{"formula": "ZrSe₂", "sg": "P6₃mc", "xc": "r2SCAN+D3(BJ)", "lattice parameter a [Å]": 3.790, "c [Å]": 12.50, "mass density [g/cm³]": 5.322, "mean NN distance [Å]": 2.689, "expt.": "ZrSe2 (hexagonal, P-3m1): density = 5.48 g/cm³"}
{"formula": "In₂PdBr₄Cl₂", "sg": "I4/mmm", "case": "-0.5% uniaxial deformation along [001]", "xc": "r²SCAN", "lattice parameter a [Å]": 7.220, "c [Å]": 9.869, "mass density [g/cm³]": 4.691, "mean NN distance [Å]": 2.668, "shortest bond length from Cl to its first coordination sphere [Å]": 2.327, "maximum distance from Cl to its first-shell neighbors [Å]": 2.327}
{"formula": "V₃TeSe", "sg": "Cmcm", "xc": "r2SCAN+D3(BJ)", "lattice parameter a [Å]": 4.519, "length of lattice vector b [Å]": 17.41, "c [Å]": 4.541, "mass density [g/cm³]": 6.681, "mean NN distance [Å]": 2.574}
{"formula": "IrRu₂Ti₃", "sg": "I4/mmm", "case": "+2.4% equibiaxial strain in (001)", "xc": "r²SCAN", "lattice parameter a [Å]": 4.456, "c [Å]": 18.13, "mass density [g/cm³]": 9.928, "mean NN distance [Å]": 2.685, "shortest bond length from Ti to its first coordination sphere [Å]": 2.682, "maximum distance from Ti to its first-shell neighbors [Å]": 3.151}
{"formula": "C₈H₁₂O₄", "sg": "P1̄", "case": "6 GPa", "xc": "r2SCAN+D3(BJ)", "lattice parameter a [Å]": 5.325, "length of lattice vector b [Å]": 5.490, "c [Å]": 5.865, "mass density [g/cm³]": 1.810, "mean NN distance [Å]": 1.115, "shortest bond length from O to its first coordination sphere [Å]": 0.973}
{"formula": "Rh5Al3", "sg": "Cmmm", "case": "-0.5% biaxial strain in the (001) plane", "xc": "r²SCAN", "lattice parameter a [Å]": 6.348, "length of lattice vector b [Å]": 8.250, "c [Å]": 4.111, "mass density [g/cm³]": 9.186, "mean NN distance [Å]": 2.561, "shortest bond length from Al to its first coordination sphere [Å]": 2.505}
{"formula": "Ni3AlZn2Ga", "sg": "C2/m", "case": "-2.4% biaxial strain in the (010) plane", "xc": "r²SCAN", "lattice parameter a [Å]": 5.515, "length of lattice vector b [Å]": 8.132, "c [Å]": 4.795, "mass density [g/cm³]": 7.596, "mean NN distance [Å]": 2.399, "shortest bond length from Zn to its first coordination sphere [Å]": 2.397}
{"formula": "CuNi₅", "sg": "P6̄m2", "xc": "GGA-PBEsol", "lattice parameter a [Å]": 2.453, "c [Å]": 12.14, "mass density [g/cm³]": 9.367, "mean NN distance [Å]": 2.451, "shortest bond length from Cu to its first coordination sphere [Å]": 2.453, "maximum distance from Cu to its first-shell neighbors [Å]": 2.506}
{"formula": "alpha-PbO₂", "case": "-0.8% uniaxial deformation along [100]", "xc": "r²SCAN", "lattice parameter a [Å]": 5.017, "length of lattice vector b [Å]": 5.981, "c [Å]": 5.507, "mass density [g/cm³]": 9.615, "mean NN distance [Å]": 2.140, "shortest bond length from Pb to its first coordination sphere [Å]": 2.140, "expt.": "PbO2 (Pbcn): a = 4.947, b = 5.951, c = 5.497 Å (diffraction, on the paper's own axes); unstrained PbO2 (α, columbite, Pbcn): density = 9.8 g/cm³ (X-ray density)"}
{"formula": "RuSr₂S₄", "sg": "I4/mmm", "case": "1 GPa", "xc": "r²SCAN", "lattice parameter a [Å]": 4.526, "c [Å]": 15.38, "mass density [g/cm³]": 4.266, "mean NN distance [Å]": 2.525, "shortest bond length from Ru to its first coordination sphere [Å]": 2.263, "maximum distance from Ru to its first-shell neighbors [Å]": 2.527}
{"formula": "Ge3Te4", "sg": "R-3m", "case": "at 3 GPa", "xc": "r2SCAN+rVV10", "lattice parameter a [Å]": 3.939, "c [Å]": 40.16, "mass density [g/cm³]": 6.722, "mean NN distance [Å]": 2.791, "shortest bond length from Ge to its first coordination sphere [Å]": 2.749, "maximum distance from Ge to its first-shell neighbors [Å]": 3.004}
{"formula": "Sb4As2TeS3", "sg": "Cm", "case": "+1.6% uniaxial strain along [010]", "xc": "HSE06+D3", "lattice parameter a [Å]": 10.97, "length of lattice vector b [Å]": 4.061, "c [Å]": 12.65, "mass density [g/cm³]": 5.541, "mean NN distance [Å]": 2.501, "shortest bond length from Sb to its first coordination sphere [Å]": 2.414}
{"formula": "MgAg2SnTe4", "sg": "C2", "xc": "HSE06", "lattice parameter a [Å]": 9.198, "length of lattice vector b [Å]": 12.75, "c [Å]": 6.504, "mass density [g/cm³]": 5.351, "mean NN distance [Å]": 2.786}
{"formula": "Ca₂Si₃O₈", "sg": "C2/m", "case": "-0.5% equibiaxial strain in (001)", "xc": "HSE06", "lattice parameter a [Å]": 10.95, "length of lattice vector b [Å]": 5.552, "c [Å]": 4.678, "mass density [g/cm³]": 3.619, "mean NN distance [Å]": 1.834, "shortest bond length from Ca to its first coordination sphere [Å]": 2.233}
{"formula": "Co₇Mn", "sg": "P6̄m2", "xc": "GGA-PBEsol", "remark": "doubtful", "lattice parameter a [Å]": 4.925, "c [Å]": 3.927, "mass density [g/cm³]": 9.411, "mean NN distance [Å]": 2.422}
{"formula": "Sn₂NaAs₂", "sg": "R3̄m", "case": "-1.5% uniaxial deformation along [11̄00]", "xc": "GGA-PBEsol", "lattice parameter a [Å]": 3.965, "c [Å]": 27.61, "mass density [g/cm³]": 5.381, "mean NN distance [Å]": 2.751, "shortest bond length from Sn to its first coordination sphere [Å]": 2.673, "maximum distance from Sn to its first-shell neighbors [Å]": 2.683, "expt.": "unstrained Sn2NaAs2 (rhombohedral layered Zintl phase, R-3m): a = 4, c = 27.562 Å (hexagonal setting, powder XRD)"}